[r²SCAN] Pd6 Pr1 Th1 (Fm-3m, cubic) (remark: 4f moments left out): magnetic moment = 0.00 μB/atom
[r²SCAN] Bi1 Br1 Ca1 Se2 (C2/m, monoclinic): magnetic moment = 0.00 μB/atom
[r²SCAN] Ge1 O7 Y3 (C2221, orthorhombic) (remark: the magnetic order is undecided): magnetic moment = 0.09 μB/atom
[r²SCAN] Ge1 Te3 Y4 (R-3m, rhombohedral): magnetic moment = 0.00 μB/atom
[r2SCAN+U] Al4 Fe2 O9 (P-3c1, trigonal): magnetic moment = 0.00 μB/atom
[r2SCAN+rVV10] Cl4 Tb1 Tl1 (C2/c, monoclinic) (remark: 4f moments left out): magnetic moment = 0.00 μB/atom
[r2SCAN+rVV10] Cd1 In1 Sb1 Se1 (R3m, rhombohedral): magnetic moment = 0.00 μB/atom
[r²SCAN] Co3 Ni5 (Cmmm, orthorhombic): magnetic moment = 1.16 μB/atom
[r2SCAN+U] double perovskite Pr2NiMnO6 (remark: 4f moments left out): magnetic moment = 0.50 μB/atom [experiment: saturation moment per atom = 0.548 μB (polycrystal, 5 K, magnetisation to 5 T)]
[r²SCAN] Sc5 Se3 (Pnma, orthorhombic): magnetic moment = 0.00 μB/atom
[r2SCAN+rVV10] Cs1 Sn1 Tl3 (Cmcm, orthorhombic): magnetic moment = 0.00 μB/atom
[r²SCAN] La2Cu2Ga (Immm) (remark: the magnetic order is undecided): magnetic moment = 0.00 μB/atom
[r²SCAN] Cu2 K1 Se4 Ta1 (Ama2, orthorhombic): magnetic moment = 0.00 μB/atom
[r2SCAN+rVV10] Y3C2 (P-3m1): magnetic moment = 0.00 μB/atom
[r²SCAN] zabuyelite (Li2CO3): magnetic moment = 0.00 μB/atom
[r2SCAN+rVV10] Ba10 Bi7 Nb3 O30 (P-1, triclinic): magnetic moment = 0.00 μB/atom
[r2SCAN+rVV10] Cl4 Cu1 Ga1 (P-42c, tetragonal): magnetic moment = 0.00 μB/atom
[r2SCAN+rVV10] B2 O7 Sb2 Sr1 (P63/m, hexagonal): magnetic moment = 0.00 μB/atom
[r²SCAN] Ba9 In3 O2 (P-3m1, trigonal) (remark: the magnetic order is undecided): magnetic moment = 0.16 μB/atom
[r²SCAN] NbRhGe (Pnma): magnetic moment = 0.00 μB/atom
[r2SCAN+rVV10] Ba2 Ca1 O6 W1 (I4/m, tetragonal): magnetic moment = 0.00 μB/atom
[HSE06] O9 Sc4 Sr3 (R3, rhombohedral): magnetic moment = 0.00 μB/atom
[r²SCAN] Fe1 O4 Ta1 (P2/c, monoclinic): magnetic moment = 0.00 μB/atom
[r2SCAN+rVV10] Cl2 I2 Nb1 (Immm, orthorhombic): magnetic moment = 0.00 μB/atom
[r²SCAN] PdGeS (Pca21): magnetic moment = 0.00 μB/atom
[HSE06] CuPt-ordered Ga2AsP (R3m): magnetic moment = 0.00 μB/atom
[r²SCAN] Th2AlH4 (I4/mcm): magnetic moment = 0.00 μB/atom
[r²SCAN] DyPtSn (P-62m) (remark: 4f moments left out): magnetic moment = 0.00 μB/atom
[r²SCAN] Ca1 Li4 Zn2 (Cmmm, orthorhombic): magnetic moment = 0.00 μB/atom
[r²SCAN] Ba1 Ca1 Pb1 (Pnma, orthorhombic): magnetic moment = 0.00 μB/atom
[r²SCAN] Pd1 Th2 (I4/mcm, tetragonal): magnetic moment = 0.00 μB/atom
[r2SCAN0] Al1 O6 Y3 (Cmc21, orthorhombic): magnetic moment = 0.00 μB/atom